Crystal, Space group, Case, Functional, Result, expt.
BeB12C2, R-3m, -, r2SCAN, magnetic moment 0.00 μB/atom, -
GdNa3Cl6, R-3, -, r²SCAN+rVV10, bulk modulus 24 GPa, -
RbSbS3, P21, -, r²SCAN+rVV10, volume 29.3 Å³/atom, -
Os3Mn5, Cmmm, -, r2SCAN, largest atomic moment 3.42 μB; magnetisation 0.35 T; size of the spin polarisation at Fermi level 19 %; lead of parallel spins over the best other order -197 meV per magnetic atom, -
ZrNF, R-3m, -, r2SCAN, volume 13.6 Å³/atom, -
Fe2YSi2, I4/mmm, -, PBEsol, density 5.89 g/cm³; energy above competing phases -57 meV/atom; states at Fermi level 0.88 per eV per atom, -
SnZrO4, P2/c, -, "r²SCAN, harmonic", "lowest optical phonon at Γ (negative if imaginary) by r2SCAN 134 cm⁻¹; highest phonon at Γ without the LO shift by r2SCAN 750 cm⁻¹; lowest phonon among the waves that double the cell (negative if imaginary) by r2SCAN 71 cm⁻¹; most imaginary phonon (negative, or 0 if there is none) by r2SCAN 0 cm⁻¹; top of the phonon spectrum by r2SCAN 757 cm⁻¹; mean phonon frequency by r2SCAN 370 cm⁻¹", -
Cu2BaO2, I41/amd, -, the RPA on the volume (on r²SCAN's orbitals), volume by the RPA 16.48 Å³ per atom, volume 16.48 Å³/atom (diffraction)
Cr2BaAs2, I4/mmm, (107) surface, PBEsol, work function 3.18 eV, -
POBr2F, P21/c, (101) surface, r²SCAN+rVV10, surface energy 0.12 J/m2, -
Fe2CaSi2, I4/mmm, -, r2SCAN, magnetic moment 0.00 μB/atom, -
Sr7Zr(BO3)6, R-3, -, r2SCAN, formation energy -3.12 eV/atom, -
(CH6N3)(C3H2O5N5)·H2O, P-1, -, diffusion Monte Carlo on cohesion (with LDA's fixed nodes), cohesive energy by diffusion Monte Carlo 4.19 eV per atom, -
SnFe7N2, P4/mmm, -, "PBEsol+DMFT at 600 K with a fixed double counting, paramagnetic", paramagnet's gap by DMFT 0.0 eV; largest instantaneous local moment along one axis by DMFT 2.92 μB; paramagnet's largest lasting local moment along one axis by DMFT 2.75 μB, -
GdCuO3, R-3c, -, r²SCAN+U, magnetic moment 0.00 μB/atom, -
CuPtLaGe2, P4/nmm, -, r2SCAN, calculated band gap 0.00 eV, -
AlSr3O4F, I4/mcm, -, r2SCAN, formation energy -3.35 eV/atom, -
Hg2Zn2TeSe3, C2, -, G0W0 with spin-orbit coupling, calculated band gap 0.74 eV, -
rock-salt PbTe, Fm-3m, (311) surface, r²SCAN+rVV10, surface energy 0.45 J/m2, -
CdIn4Sb4S, R3m, -, r²SCAN+rVV10, bulk modulus 47 GPa, -
Ni2Th, Cmmm, "(021) surface, no spin", r2SCAN, surface energy 1.30 J/m2, -
MgRh2Sn, Fm-3m, -, r2SCAN, bulk modulus 166 GPa, -
Na3InCl6, P-31c, -, the RPA on the volume (on PBEsol's orbitals), volume by the RPA 25.25 Å³ per atom, -
PaPd2Sn, Fm-3m, (211) surface, r2SCAN, work function 3.67 eV, -
SnRu, P213, -, r2SCAN, formation energy -0.04 eV/atom, -
MnZn3S4, P3m1, start: HSE06, spin-polarised G0W0 from HSE06, margin from the conduction edge up to the lowest empty d level by G0W0 from HSE06 0.59 eV, -
Co3N, P6322, (11-21) surface, r2SCAN, work function 4.88 eV, -
Sn3Ge, P-4m2, (102) surface, r2SCAN, surface energy 0.73 J/m2, -
Tc2WHf, Fm-3m, -, r2SCAN, volume 16.0 Å³/atom, -
Fe4MnHf, F-43m, (100) surface, r2SCAN, surface energy 2.35 J/m2, -
LiRbS, P4/nmm, -, "diffusion Monte Carlo on cohesion (with LDA's fixed nodes, against r²SCAN+rVV10)", correction by diffusion Monte Carlo to the cohesive energy -0.07 eV per atom, -
Sr2PtH6, Cmce, -, the RPA on a reaction (on r²SCAN's orbitals), energy to give off H2 by the RPA 0.80 eV per molecule, -